Simulation summary

hybrid DFT (HSE06) gives KCaP (potassium calcium phosphide) (No. 129) a calculated min. direct gap of 2.626 eV.
DFT (PBEsol) gives YNbGa (P4/nmm) a bulk elastic modulus of 92 GPa.
DFT (PBEsol) predicts that Zr₄SnC₂Sb (No. 187) has an average volume per atom of 18 Å³ per atom.
SCAN gives TiMnRhSi (titanium manganese rhodium silicide) (No. 216) an E_f of -0.8 eV atom⁻¹.
PET-OMat-S (machine-learned potential) gives Sb₃GaN₂As₂ (No. 35) (remark: without LO-TO splitting) a highest optical phonon frequency at Γ of 500 cm-1.
hybrid DFT (HSE06) gives ordered Ge₀.₅Sn₀.₅S₂ (No. 82) a conduction-band effective mass of 0.42 m_0.
DFT (PBEsol) gives ScZr₃ intermetallic (No. 25) a lowest optical-branch frequency at the BZ center (negative for an imaginary mode) of 82.03 cm-1, an EPC constant λ of 0.374 and an electron mean free path at room temperature of 4.936 nm.
PET-OMat-S+D3(BJ) (machine-learned potential) gives CdGePSb (No. 24) a shear modulus (VRH average) of 21.46 GPa, a Hill-averaged Young's modulus of 56.73 GPa, a Hill-averaged Poisson ratio of 0.322, a polycrystalline longitudinal sound velocity of 3.930 km/s, a S-wave velocity of the polycrystalline material of 2.014 km/s and a Debye temperature derived from elastic moduli of 225.2 K.
DFT (PBEsol) gives ordered Mg₀.₂₅Zn₀.₇₅SiAs₂ (No. 1) a harmonic mean of the directional hole effective masses of 0.201 m_0, a shear modulus (VRH average) of 37.94 GPa, a Hill-averaged Young's modulus of 96.65 GPa, a highest Γ-point phonon frequency of the simulation cell of 406.0 cm-1, an enthalpy of mixing ΔH_mix from the Pna21 end members MgSiAs₂ and ZnSiAs₂ of 7.326 meV per atom and a Hill-averaged Poisson ratio of 0.274.
BEEF-vdW predicts that Ta2AlC MAX phase (P63/mmc) has an average volume per atom of 14 Å³ per atom.
hybrid DFT (HSE06) gives FePb₂ intermetallic (No. 140) (remark: doubtful: the result may have an error that comes from the set-up or the analysis) a lowest optical-branch frequency at the BZ center (negative for an imaginary mode) of -417.7 cm-1.
DFT (r2SCAN) gives GaB₂P₃ (No. 156) a lattice constant a of 3.411 Å, a c of 8.524 Å, a density ρ of 3.563 g/cm³, an average nearest-neighbour interatomic distance of 2.022 Å, a shortest P nearest-neighbour distance of 1.960 Å and a d_max from P to its first coordination shell of 2.066 Å.
DFT (PBEsol) predicts that LaTlSe₂ (lanthanum thallium selenide) (No. 166) (remark: without LO-TO splitting) has a highest optical phonon frequency at Γ of 153 cm-1.
r2SCAN+SOC predicts that ZrZnGa₂ intermetallic (No. 123) has an E_f of -0.5 eV atom⁻¹.
HSE06+D3(BJ) predicts that cinnabar (HgS) (P3221) has an average volume per atom of 23 Å³ per atom. As measured, it has a volume of 23.55 Å³/atom (diffraction).
DFT-LDA gives rock-salt InP (Fm-3m) a bulk elastic modulus of 89 GPa. When it is measured, the bulk modulus is 130 GPa (6-coordinate, high-pressure phase).
hybrid DFT (HSE06) predicts that TiRh₃ intermetallic (No. 221) (+1.5% uniaxial strain parallel to [001]) (remark: without LO-TO splitting) has a highest optical phonon frequency at Γ of 232 cm-1.
MACE-MPA-0 (machine-learned potential) gives PbCdSn₂Se₄ (lead cadmium tin selenide) (No. 47) an average volume per atom of 27 Å³ per atom.
MACE-MPA-0 (machine-learned potential) gives PtPdSi (platinum palladium silicide) (No. 129) an E_f of -0.6 eV atom⁻¹.
hybrid DFT (HSE06) predicts that Pt₂CdCu intermetallic (No. 123) has a calculated bandgap of 0.0 eV.
rVV10+SOC predicts that Zr₃S₂Se₄ (No. 164) (+2% (0001) biaxial strain, out-of-plane dimension fixed) (remark: without LO-TO splitting) has a highest optical phonon frequency at Γ of 291 cm-1.
MACE-MPA-0 (machine-learned potential) predicts that Pb2MgSnTe4 (R-3m) has a bulk elastic modulus of 40 GPa.
DFT (r2SCAN) predicts that BaAgIn2 (R3m) has an electronic density of states near the Fermi level (within about 0.2 eV) of 0.466 states/eV per atom, a mean Fermi speed of 6.047 10⁵ m/s, a direction-averaged Drude plasma frequency of 4.335 eV, a bare in-plane plasma frequency ωp,ab of 4.798 eV, a Drude ħω_p (c-axis component) of 3.213 eV and a directionally averaged resistivity–mean free path product of 20.36 10⁻¹⁶ Ω m².
r2SCAN+D3(BJ)-ATM+SOC gives MgYAu₂Hg₂ intermetallic (No. 164) an average volume per atom of 21 Å³ per atom.
HLE16 predicts that zinc silicon nitride (No. 160) has a conduction-band effective mass of 0.29 m_0.
SevenNet-l3i5 (machine-learned potential) gives ordered ZnSnS₁.₅Se₀.₅ (No. 8) (remark: doubtful: it relaxed to a cell whose proportions differ from the given one's by over 8%) a lowest optical-branch frequency at the BZ center (negative for an imaginary mode) of 28.62 cm-1.
DFT (r2SCAN) gives CaRuIrSi₂ (calcium ruthenium iridium silicide) (No. 119) an electronic density of states near the Fermi level (within about 0.2 eV) of 0.459 states/eV per atom, a direction-averaged Drude plasma frequency of 3.988 eV, a bare in-plane plasma frequency ωp,ab of 3.724 eV, a Drude ħω_p (c-axis component) of 4.470 eV, a directionally averaged resistivity–mean free path product of 14.67 10⁻¹⁶ Ω m² and a ρλ perpendicular to the c-axis of 17.48 10⁻¹⁶ Ω m².
DFT (r2SCAN) predicts that Ni₂AuPb intermetallic (No. 225) has a bulk elastic modulus of 143 GPa.
rMS-RPBEl predicts that TiIn₆ intermetallic (No. 225) (at the lattice parameters of ZrIn₆) (remark: doubtful) has a magnetization M of 0.1 μ_B/atom.
DD-RSH-CAM+SOC gives Ba₃P₂O₂Se₆ (No. 164) (+1.5% isotropic strain within the (0001) plane) a calculated min. direct gap of 2.662 eV.
DFT (r2SCAN) predicts that CsCuS (cesium copper sulfide) (No. 63) has a lowest optical-branch frequency at the BZ center (negative for an imaginary mode) of 32.65 cm-1, an ε∞ (isotropic average) of 3.897 and an orientationally averaged refractive index in the long-wavelength limit of 1.974.
PET-OMat-S (machine-learned potential) predicts that CaAuP (Cmcm) has an average volume per atom of 21 Å³ per atom. Experiment gives CaAuP (P63/mmc) a volume of 20.47 Å³/atom (diffraction).